Task: estimate the PW91 result for the (110) surface of W (Im-3m) (8.9 Å film) (remark: doubtful: it includes the strain energy of another functional's geometry).
Answer: surface energy 3.1 J/m²
As measured, W (Im-3m) has a mean surface energy of 2.9 J/m² (crystal-vapour).

Q: What does rSCAN give for a neutral missing silicon atom (VSi) (site 1 of 2) in ordered Ge0.25Si0.75O2 (Cmmm, #65) (24-atom cell)?
A: The net spin moment of the cell is 3.968 μB and the largest spin moment on one atom is 0.477 μB.

Task: estimate the DFT (PBEsol) result for the (11-20) surface of IrCoSi4 (R-3m, #166) (5.8 Å film).
Answer: mean distance to the nearest neighbour 2.292 Å, distance between the film's outermost nuclei 3.823 Å and shortest distance between two atoms 2.235 Å

Task: estimate the DFT (PBEsol) result for a (110) film of Co2Pd (about 7 Å thick ({100} on the underlying cubic axes)).
Answer: magnetic moment 1.3 μB per atom

Task: estimate the SevenNet-0+D3(BJ) (machine-learned potential) result for H4MgCdO4 (C2/m).
Answer: volume 9 Å³ per atom

Task: estimate the vdW-DF-C09 result for the (110) surface of body-centered cubic V (12.6 Å film).
Answer: density of states within about 0.2 eV of the Fermi level 1.631 states/eV per atom

Task: estimate the DFT (PBE) result for C substituting for N (next to 3 V) in Ga3V3N8 (P-6) (1 in 16) (remark: doubtful: it includes the strain energy of another functional's geometry).
Answer: substitution energy 3.3 eV

Q: What does DFT (PBE) give for Li2ZnSi2O6 (P2, #3)?
A: The density is 2.708 g/cm³, the mean distance to the nearest neighbour is 1.724 Å, the lattice constant a is 5.274 Å, the lattice constant b is 5.806 Å, the lattice constant c is 5.316 Å and the β of the conventional cell is 119.3 °.

Q: What does PET-OMat-S (machine-learned potential) give for a neutral In vacancy in InCl (Cmcm) (24-atom cell, In-rich)?
A: The formation energy is 0.7 eV.

Q: What does DFT (PBE) give for ordered Cs0.25K0.75Cl (R-3m, #166)?
A: The elastic constant C13 is 12.03 GPa, the elastic constant C33 is 24.13 GPa, the elastic constant C44 is 11.69 GPa, the Poisson's ratio (Hill average) is 0.275, the longitudinal speed of sound in a polycrystal is 3.397 km/s and the transverse speed of sound in a polycrystal is 1.893 km/s.

Task: estimate the revPBE+D3(BJ) result for a (110)-oriented film of ZnTe (about 9 Å thick).
Answer: electron affinity 3.3 eV

Task: estimate the DFT (PBE) result for CaAl2Ga2O7 (P-1, #2).
Answer: density 3.571 g/cm³, mean distance to the nearest neighbour 1.829 Å, lattice constant a 5.586 Å, lattice constant b 7.949 Å, lattice constant c 8.001 Å and mean distance from Ga to its 4 nearest neighbours 1.869 Å

Q: What does PET-MAD-S 1.6 (machine-learned potential) give for the (100) surface of Ir2B3 (C2/m, #12) (5.2 Å film)?
A: The surface energy is 1.8 J/m².

Task: estimate the GLLB-SC result for the (110) surface of zinc-blende CdSe (10.8 Å film).
Answer: theoretical band gap 2.4 eV
Measurements on bulk CdSe (zincblende, F-43m) find a band gap of 1.67 eV.

Task: estimate the PET-MAD-S 1.6+D3(BJ) (machine-learned potential) result for a sheet of Ga2TeSe (P63mc) (1 layer).
Answer: cleavage energy 0.3 J/m²

Task: estimate the HSEsol result for GaAl3N4 (Pm).
Answer: theoretical widest gap near the Fermi level 4.820 eV and theoretical gap between filled and empty levels 4.820 eV
Measurements on GaAl3N4 (alloy, P63mc) find a band gap of 5.2 eV (film, doped, 295 K, photoluminescence).

Q: What does DFT-LDA give for the (10-10) surface of wurtzite GaAs (P63mc, #186) (3.4 Å film)?
A: The mean distance to the nearest neighbour is 2.395 Å, the distance between the film's outermost nuclei is 1.791 Å and the shortest distance between two atoms is 2.395 Å.

Task: estimate the DFT (PBE) result for substitutional mercury on the copper site (HgCu) (4-fold site) in Cu4SnAs10 (R3m, #160) (1 in 8) (remark: doubtful).
Answer: substitution energy 0.9 eV

Task: estimate the r2SCAN meta-GGA result for the (100) surface of Y2BiO2 (I4/mmm, #139) (3.9 Å film).
Answer: work function 4.7 eV

Q: What does HSE06@PBE give for the (001) surface of HfGeO4 (I41/a) (7.9 Å film)?
A: The electron affinity is 3.7 eV.

Task: estimate the DFT (PBEsol) result for a neutral N interstitial in AlB2-type NbB2 (P6/mmm) (24-atom cell, Nb-rich).
Answer: formation energy 4.4 eV

Q: What does DFT-LDA give for Zn3S2Se (R3, #146)?
A: The theoretical widest gap near the Fermi level is 1.582 eV and the theoretical gap between filled and empty levels is 1.582 eV.

Q: What does PW91 give for the (001) surface of clinopyroxene MgGeO3 (C2/c, #15) (10.2 Å film) (remark: doubtful: it includes the strain energy of another functional's geometry)?
A: The surface energy is 1.1 J/m².

Task: estimate the MACE-MPA-0 (machine-learned potential) result for MgGa2SnN4 (Pm, #6).
Answer: volume 13 Å³ per atom

Q: What does r2SCAN meta-GGA give for the (010) surface of In5P2AsSb2 (Cm, #8) (6.5 Å film)?
A: The electron affinity is 4.4 eV.

Task: estimate the DFT-LDA result for hcp Al.
Answer: density of states within about 0.4 eV of the Fermi level 0.431 states/eV per atom

Task: estimate the optB88-vdW result for InGaSe2 (P63mc) (remark: doubtful: it includes the strain energy of another functional's geometry).
Answer: formation energy -0.5 eV per atom

Q: What does RPBE+D3 give for the (100) surface of cassiterite (SnO2) (12.1 Å film)?
A: The electron affinity is 6.6 eV.
Experiment gives SnO2 (P42/mnm) an electron affinity of 4.3 eV.

Task: estimate the DFT (PBE) result for substitutional antimony on the tin site (SbSn) in CaSnF6 (R-3, #148) (1 in 4).
Answer: lattice constant a 5.911 Å, lattice constant c 14.86 Å, mean distance from the doped site to its 6 nearest neighbours 2.052 Å and change in volume per atom 0.944 %

Task: estimate the PBE+D3(BJ) result for a two-dimensional crystal of NbWSe4 (Cm, #8) (2 layers).
Answer: cleavage energy 0.7 J/m²

Q: What does PBEsol+D3(BJ) give for InCu3O2 (R-3m, #166)?
A: The density of states within about 0.2 eV of the Fermi level is 0.076 states/eV per atom.

Task: estimate the r²SCAN+D4 result for a neutral Zn vacancy (site 3 of 3) in HgZn3S4 (Pm) (under +2% of biaxial strain in the (010) plane ({11-20} on the underlying hexagonal axes), 32-atom cell).
Answer: theoretical widest gap near the Fermi level 1.611 eV and theoretical gap between filled and empty levels 0.000 eV